Simulation summary

formula; symmetry; case; measured; functional; V/N [A^3/atom]
zinc blende gallium(III) nitride; F4̄3m, No. 216; +0.75% axial strain in the [001] direction; unstrained GaN (P63mc): volume 11.52 Å³/atom (diffraction); GFN1-xTB (tight binding); 12.9
In₃SbBi₂; Pmm2, No. 25; biaxially strained by -2% in the (001) plane; -; PBEsol; 28.4
face-centered cubic lanthanum; -; -; volume 37.03 Å³/atom (diffraction); WC; 34.3
zinc indium oxide (Zn₂In₂O₅); P6₃/mmc, No. 194; -; -; MACE-MPA-0 (machine-learned potential); 13.5
indium gold oxide (InAuO); P4̄2m, No. 111; -; -; SevenNet-l3i5 (machine-learned potential); 19.7
intermetallic AlPt₃; Pm3̄m, No. 221; -; -; MACE-MPA-0 (machine-learned potential); 15.1
iridium cobalt nickel silicide (IrCoNi₂Si₄); Pm, No. 6; -; -; PBEsol; 12.4
Ta3SbO10; Pm; +0.8% uniaxial strain along [100]; -; MACE-MPA-0 (machine-learned potential); 17.2
scandium gallium aluminum nitride (ScGa₄Al₃N₈); Pm, No. 6; -2% axial strain in the [100] direction; -; PET-OMat-S (machine-learned potential); 11.6
sodium magnesium fluoride; Cmcm, No. 63; initial space group Cmc21; NaMgF3 (Pnma): volume 11.15 Å³/atom (25 K, diffraction); r2SCAN; 10.9
Sn₂Ge₅Si; Fmm2, No. 42; -; -; PBE+D3; 26.6
27R-silicon carbide; -; -; volume 10.34 Å³/atom (27-layer polytype, diffraction); PET-MAD-S 1.6 (machine-learned potential); 10.4